Ag2AlBSe4 (#82) by r²SCAN => volume 21.9 Å³/atom
NiScSn (#189) by r²SCAN => volume 17.5 Å³/atom; vs lab value: NiScSn (Pnma): volume = 18.03 Å³/atom (diffraction)
RbY3S4 (R-3m) by r²SCAN => volume 24.0 Å³/atom
Li3Ga2 (R-3m) by r²SCAN => volume 14.9 Å³/atom; vs lab value: volume = 15.30 Å³/atom (diffraction)